formula	space group	system	measured	functional	V/N [Å³ per atom]
TaMo6	Fmmm	-	-	EAM (force field)	15.9
Cd5S4Se	R3m	under biaxial strain of +1.6% in the (10-10) plane	-	DFT (PBEsol)	25.8
Ag5In3Sn4	Pmm2	-	-	DFT (PBE)	23.2
GaAlAs2	Cm	-	-	DFT (PBEsol)	23.0
Hf2TiCN2	I4mm	-	-	DFT (PBEsol)	11.0
Ag5AuIn2	C222	under uniaxial strain of +1.6% in the [010] direction	-	PET-OMat-S (machine-learned potential)	19.1
LuTaO4	P-4m2	at a pressure of 3 GPa	LuTaO4 (P2/c) at ambient pressure: volume 11.92 Å³/atom (diffraction)	PET-OMat-S (machine-learned potential)	11.1
PtReS4	P2/m	at a pressure of 1 GPa	-	rev-vdW-DF2	17.7
ZrVMnOs	F-43m	-	-	DFT (r2SCAN)	14.8
Ti2TaNi2PdGe3	Amm2	+0.75% biaxial strain in the (001) plane	-	DFT (PBEsol)	14.3
cubic BaTiO3	Pm-3m	-	volume 12.89 Å³/atom (diffraction)	DFT (PBEsol)	12.6
SrNbSbS6	P312	+1.5% uniaxial strain along [0001]	-	MACE-MPA-0 (machine-learned potential)	26.3
L12 CuNi3	-	-	-	EAM (force field)	11.1
SrRuO3	I4/mcm	-	SrRuO3 (Pnma): volume 12.08 Å³/atom (diffraction)	MACE-MPA-0 (machine-learned potential)	12.5
Sn3GeO8	Pmm2	-	-	MACE-MPA-0 (machine-learned potential)	11.9
Li2TaVO6	R-3	-	-	DFT (PBEsol)	9.8
W3MoS4Se4	P3m1	-1% biaxial strain in the (0001) plane	-	PBE+D3(BJ)	18.2
TiCoNi2Al2	Amm2	under uniaxial strain of -1.6% in the [010] direction	-	EAM (force field)	13.6
ZrO2	P42/nmc	-3.6% biaxial strain in the (110) plane	unstrained ZrO2 (P42/nmc): volume 11.13 Å³/atom (diffraction)	DFT (PBE)	10.9
hcp Hf	P63/mmc	-	volume 22.38 Å³/atom (diffraction)	optB88-vdW	22.1
Tl2NiC2O6	R-3	-	-	PBE+U	16.1
InGa2As2Sb	Imm2	-	-	DFT (r2SCAN)	26.5
HfZr2N3	C2/m	-	-	DFT (PBE)	12.0
ZrSiC2	P63mc	-	-	DFT (PBEsol)	13.1
SiGe	Pmna	under biaxial strain of -3% in the (001) plane	-	DFT (PBEsol)	20.6
C3Si2	R3m	under biaxial strain of -2% in the (11-20) plane	-	DFT (PBEsol)	9.4
GaAl2Sb2As	Imm2	-	-	CHGNet 0.3.0 (machine-learned potential)	27.5
Sr4Cd4Pb3Te3	Cm	-	-	PET-OMAD-S (machine-learned potential)	31.7
Ti2PtNiSi4	Pm	under biaxial strain of -0.5% in the (010) plane	-	DFT (PBE)	14.5
SnGe3Te4	Cm	under biaxial strain of -1.2% in the (001) plane	-	DFT (PBEsol)	27.1
LuLaRu6Ge4	P6/mmm	at a pressure of 3 GPa	-	DFT (PBE)	17.2
Mg3HgTe4	R3m	-	-	DFT (PBEsol)	33.7